{"formula": "La6Mn2InGaS14", "sg": "P3", "case": "spins alternating (0001) planes", "xc": "LDA", "magnetic moment [μB/atom]": 0.00}
{"formula": "VHfS4", "sg": "I-4", "case": "spins alternating (001) planes", "xc": "MS-B86bl", "magnetic moment [μB/atom]": 0.00}
{"formula": "MnCdS2", "sg": "P-4m2, No. 115", "xc": "PBEsol+SOC", "remark": "not the ground state", "magnetic moment [μB/atom]": 1.25}
{"formula": "CuCr4AlSe8", "sg": "F-43m, No. 216", "case": "under uniaxial strain of -2% in the [110] direction", "xc": "GGA-PBEsol", "magnetic moment [μB/atom]": 0.85}
{"formula": "CaFeOTe", "sg": "P21/m, No. 11", "case": "(001)-plane biaxial strain: +2%", "xc": "SCAN", "magnetic moment [μB/atom]": 0.00}
{"formula": "BaInVF6", "sg": "P3m1, No. 156", "case": "moments aligned ↑↑↓", "xc": "HSE12", "magnetic moment [μB/atom]": 0.07}
{"formula": "FeGe2", "sg": "I4/mcm, No. 140", "xc": "LDA", "magnetic moment [μB/atom]": 0.29}
{"formula": "FeCoIn", "sg": "P63/mmc, No. 194", "xc": "LDA (VWN)", "magnetic moment [μB/atom]": 1.11}
{"formula": "MgY2Ni9", "sg": "R3m", "xc": "r²SCAN", "magnetic moment [μB/atom]": 0.23}
{"formula": "TaMnIrNi", "sg": "Pmmm, No. 47", "case": "using the VMnIrNi cell parameters", "xc": "GGA-PBEsol", "magnetic moment [μB/atom]": 0.28}
{"formula": "WV2O6", "sg": "P42/mnm", "case": "+1.5% uniaxial strain along [100], other dimensions held", "xc": "HSE", "magnetic moment [μB/atom]": 0.44}
{"formula": "MnS", "sg": "R-3m, No. 166", "xc": "GGA-PBEsol", "magnetic moment [μB/atom]": 0.00}
{"formula": "USSe", "sg": "Pnma", "case": "+1.5% uniaxial strain along [100], other dimensions held", "xc": "PBEsol+SOC", "magnetic moment [μB/atom]": 0.52, "experiment": "unstrained USSe (Pnma): saturation moment per atom 0.5 μB (magnetisation)"}
{"formula": "AgCrP2S6", "sg": "P2/c, No. 13", "xc": "TASK", "remark": "not the ground state", "magnetic moment [μB/atom]": 0.30}
{"formula": "KCuGaF6", "sg": "C2, No. 5", "xc": "LAK", "magnetic moment [μB/atom]": 0.11}
{"formula": "BaCo2Ge", "sg": "P63/mmc, No. 194", "xc": "LDA", "magnetic moment [μB/atom]": 0.51}